ScCu2InO4 (space group C2/m), -2% biaxial strain parallel to (001) / DFT (LDA) / longest distance from In to its first shell of neighbours: 2.184 Å / strain normal to the (001) plane: 2.355 %
Hf2FeNi3 (space group P63/mmc) / DFT-PBE / magnetic moment: 0.00 μB per atom
aluminum phosphate (AlPO4) (space group I-4), -2.25% biaxial strain parallel to (001) / DFT-PBEsol / lowest optical phonon at the zone centre (negative if imaginary): 129.4 cm⁻¹
SnSiC2 (space group P6_3mc) / PBE+D3(BJ) / hole mass (harmonic mean over directions): 0.479 m_e / shear modulus (Hill average): 116.3 GPa / Young's modulus (Hill average): 279.8 GPa / elastic constant C11: 321.4 GPa / elastic constant C12: 83.21 GPa
CuPt-ordered InGaAs2 (space group R3m) / PBE+D3 (remark: doubtful: it includes the strain energy of another functional's geometry) / energy relative to the Cm structure: 1.52 meV/atom
In4P2AsSb (space group Pmm2) / GFN1-xTB (tight binding) (remark: without LO-TO splitting) / highest zone-center phonon: 325 cm⁻¹
CeRu4P12 (space group Im-3), under 2 GPa / MACE-MPA-0 (machine-learned potential) / lowest optical phonon at the zone centre (negative if imaginary): 86.82 cm⁻¹
Fe2PtNi (space group Cmmm) / SevenNet-0 (machine-learned potential) / volume: 12.6 Å³ per atom
Li6O2ClI (space group P4/mmm) / PBE+D3(BJ) / theoretical band gap: 4.43 eV
W3MoO12 (space group Cmmm), +6.75% shear, axes [001] and [100] / DFT (LDA) / mean distance to the nearest neighbour: 1.891 Å / shortest distance from W to its first shell of neighbours: 1.892 Å / longest distance from W to its first shell of neighbours: 1.901 Å
Fe3ZnC (space group Pm-3m), +0.8% biaxial strain in the (001) plane / CHGNet 0.3.0 (machine-learned potential) / volume: 11.0 Å³ per atom
1T-chromium diselenide, +1.5% biaxial strain parallel to (0001) / rev-vdW-DF2 / strain normal to the (0001) plane: -1.232 %
SiMo (space group Pm-3m) / PET-OMat-S (machine-learned potential) / longitudinal speed of sound in a polycrystal: 6.133 km/s / transverse speed of sound in a polycrystal: 2.874 km/s / elastic Debye temperature: 398.6 K
nickel trialuminide (NiAl3) (space group R-3m), ε_[0001] = -0.75%, uniaxial / DFT-PBE / lattice constant a: 2.871 Å / lattice constant c: 24.45 Å / density: 3.985 g/cm³ / mean distance to the nearest neighbour: 2.546 Å / shortest distance from Al to its first shell of neighbours: 2.461 Å / longest distance from Al to its first shell of neighbours: 2.871 Å; vs experimental value: unstrained NiAl3 (ε, Pnma): density = 3.95 g/cm³
NbSiC2 (space group P3m1) / WC / density of states within about 0.2 eV of the Fermi level: 0.254 states/eV per atom
K2AuP (space group Cmcm) / PBE+D3(BJ) / theoretical smallest direct gap: 0.877 eV
Ni2CuSn (space group F-43m) / r²SCAN+rVV10 / volume: 12.9 Å³ per atom; vs experimental value: Ni2CuSn (Fm-3m): volume = 13.05 Å³/atom (diffraction)
D022 TaAl3 (space group I4/mmm), -2% uniaxial strain along [001] / PET-OMat-S (machine-learned potential) / lowest optical phonon at the zone centre (negative if imaginary): 173.5 cm⁻¹
Mg2SbSe2 (space group P6_3/mmc) / PBE+D3(BJ) / volume: 24.1 Å³ per atom
InAlPSb (space group P3m1) / WC / density of states within about 0.2 eV of the Fermi level: 0.083 states/eV per atom
W2S3Te (space group P3m1), ε_[1-100] = +1%, uniaxial / rev-vdW-DF2 / hole mass (harmonic mean over directions): 0.835 m_e / energy relative to the unstrained cell: 1.167 meV/atom / uniaxial stress, positive in tension: 1.988 GPa
Sn2SeCTe5 (space group P3m1), under 2 GPa / rev-vdW-DF2 / lattice constant a: 4.073 Å / lattice constant c: 16.63 Å / density: 6.718 g/cm³ / mean distance to the nearest neighbour: 2.834 Å
W3MoS6Se2 (space group Imm2), -1% biaxial strain parallel to (010) / DFT (LDA) / hole mass (harmonic mean over directions): 0.744 m_e / energy relative to the unstrained cell: 3.294 meV/atom / mean in-plane stress, positive in tension: -3.047 GPa
Ti4ZnGeC2 (space group P-6m2) / PET-OMat-S (machine-learned potential) / bulk modulus: 132 GPa
vanadium(III) oxychloride (VOCl) (space group Pmmn) / DFT-HSE06 / magnetic moment: 0.67 μB per atom
HfCuAl (space group F-43m) / PET-OMat-S (machine-learned potential) / lowest optical phonon at the zone centre (negative if imaginary): 203.7 cm⁻¹
ZrZn (space group Pm-3m) / DFT-PBEsol / density: 7.269 g/cm³ / mean distance to the nearest neighbour: 2.854 Å / lattice constant a: 3.295 Å / mean distance from the Zr site to its 8 nearest neighbours: 2.854 Å; vs experimental value: a = 3.336 Å (diffraction)
Cd3S2Se (space group P3m1), -3% biaxial strain parallel to (0001) / DFT-PBE (remark: without LO-TO splitting) / highest zone-center phonon: 289 cm⁻¹
Hf3SiO8 (space group Immm), ε_[010] = -0.8%, uniaxial / DFT-PBEsol / theoretical smallest direct gap: 2.747 eV
In2ScAlN4 (space group Cm), -2% uniaxial strain along [100] / WC / hole mass (harmonic mean over directions): 1.221 m_e / energy relative to the unstrained cell: 2.827 meV/atom / uniaxial stress, positive in tension: -3.240 GPa
Al4As2NSb (space group Pm) / DFT-PBEsol / density of states within about 0.2 eV of the Fermi level: 0.115 states/eV per atom
LiLa2FeO6 (space group R-3) / WC+U / magnetic moment: 0.30 μB per atom